DFT results

At the DFT (r2SCAN) level, a 2D sheet of 3R-tantalum(IV) sulfide (R3m, #160) (2 layers) shows a workfunction of 6.1 eV. In experiments on TaS2 (P63/mmc), the work function is 5.6 eV.

At the DFT (r2SCAN) level, the (100) surface of h-TiAl₂ (11.8 Å film) shows a workfunction of 4.2 eV.

At the DFT (LDA) level, the (110) surface of white tin (elemental tin) (8.2 Å film) shows a workfunction of 4.6 eV. In experiments on Sn (I41/amd), the work function is 4.38 eV (average of many determinations).

At the DFT-PBE level, the (10-10) surface of VN (P63/mmc) (9.5 Å film) shows a workfunction of 4.2 eV. As measured, VN (Fm-3m) has a work function of 2.75 eV (thermionic emission).